First-principles data

[DFT-r2SCAN] orthorhombic ordered K0.6Li0.4I (space group Imm2) (remark: without LO-TO splitting): top zone-centre optical mode = 333 1/cm
[PET-MAD-S 1.6 (machine-learned potential)] trigonal scandium gold sulfide (ScAuS2) (space group P3m1) (remark: without LO-TO splitting): top zone-centre optical mode = 370 1/cm
[DFT-r2SCAN] BeHgSn2As4 (space group I-42m) (remark: without LO-TO splitting): top zone-centre optical mode = 482 1/cm
[PET-OMAD-S (machine-learned potential)] ReAlPb (space group P4/nmm) (remark: without LO-TO splitting): top zone-centre optical mode = 362 1/cm
[HISS] delafossite copper indium oxide, uniaxially strained by +1.5% along [11-20], zero transverse strain (remark: without LO-TO splitting): top zone-centre optical mode = 694 1/cm; vs experiment: unstrained CuInO2 (3-layer polytype, R-3m): highest zone-centre phonon = 678 cm⁻¹ (powder, Raman)
[DFT-PBEsol] NbMoRh2Al4 (space group P-4m2) (remark: without LO-TO splitting): top zone-centre optical mode = 393 1/cm
[BEEF-vdW] BaHfV2O8 (space group P-3m1) (remark: without LO-TO splitting): top zone-centre optical mode = 944 1/cm
[DFT-r2SCAN] rhombohedral copper gallium tungsten oxide (CuGaW2O6) (space group R3), +1.6% (0001) biaxial strain (remark: without LO-TO splitting): top zone-centre optical mode = 659 1/cm
[DFT-PBEsol] cubic ordered In0.25Al0.75As (space group P-43m), +1.6% [001] uniaxial strain (remark: without LO-TO splitting): top zone-centre optical mode = 361 1/cm
[MACE-MPA-0 (machine-learned potential)] tetragonal Zr-Pd-Zn compound Zr3PdZn2 (space group P4mm) (remark: without LO-TO splitting): top zone-centre optical mode = 187 1/cm
[DFT-PBEsol] monoclinic ordered MgS0.6Se0.4 (space group Cm), +2.4% (001) biaxial strain (remark: without LO-TO splitting): top zone-centre optical mode = 345 1/cm
[SevenNet-0 (machine-learned potential)] rhombohedral strontium lanthanum bismuth sulfide (SrLaBiS) (space group R3m) (remark: without LO-TO splitting): top zone-centre optical mode = 156 1/cm
[HISS] L21 AlCo2Mn (remark: doubtful; without LO-TO splitting): top zone-centre optical mode = 286 1/cm
[DFT-PBEsol] tetragonal ordered Ta1.5Nb0.5Mo (space group P4/mmm) (remark: without LO-TO splitting): top zone-centre optical mode = 224 1/cm
[rVV10] trigonal TeP2O6F2 (space group P-3), +1% (0001) biaxial strain (remark: without LO-TO splitting): top zone-centre optical mode = 999 1/cm
[PET-OMAD-S (machine-learned potential)] monoclinic Ta-Nb-W compound Ta4NbW (space group C2/m), +1.6% equibiaxial strain in (010), other strain components zero (remark: without LO-TO splitting): top zone-centre optical mode = 190 1/cm
[DFT-PBEsol] tetragonal CdGeP2 (cadmium germanium diphosphide) (space group I-42d), at the lattice parameters of CdGeAs2 (remark: without LO-TO splitting): top zone-centre optical mode = 314 1/cm
[DFT-PBEsol] orthorhombic ordered InP0.8Sb0.2 (space group Imm2) (remark: without LO-TO splitting): top zone-centre optical mode = 326 1/cm
[DFT-HSE06] rhombohedral CdPb4STe4 (space group R-3m), -1.6% (0001) biaxial strain (remark: without LO-TO splitting): top zone-centre optical mode = 196 1/cm
[EAM (force field)] tetragonal Ta-Au-Cu compound TaAu2Cu (space group P4/mmm) (remark: doubtful: it relaxed to a cell whose proportions differ from the given one's by over 8%; without LO-TO splitting): top zone-centre optical mode = 168 1/cm
[DFT-r2SCAN] tetragonal Hf-Ti-Mn-Pt compound HfTiMnPt (space group P4mm) (remark: without LO-TO splitting): top zone-centre optical mode = 318 1/cm
[DFT-PBEsol] hexagonal Zr-Au-Mg compound ZrAuMg4 (space group P6/mmm) (remark: without LO-TO splitting): top zone-centre optical mode = 322 1/cm
[DFT-PBEsol] orthorhombic Mn-Fe-In-Ga compound MnFeInGa (space group Pmmm) (remark: without LO-TO splitting): top zone-centre optical mode = 251 1/cm
[DFT-HSE06] orthorhombic Y-Ni-Sn compound YNi4Sn (space group Cmmm), at the lattice parameters of YNi4Ge (remark: without LO-TO splitting): top zone-centre optical mode = 380 1/cm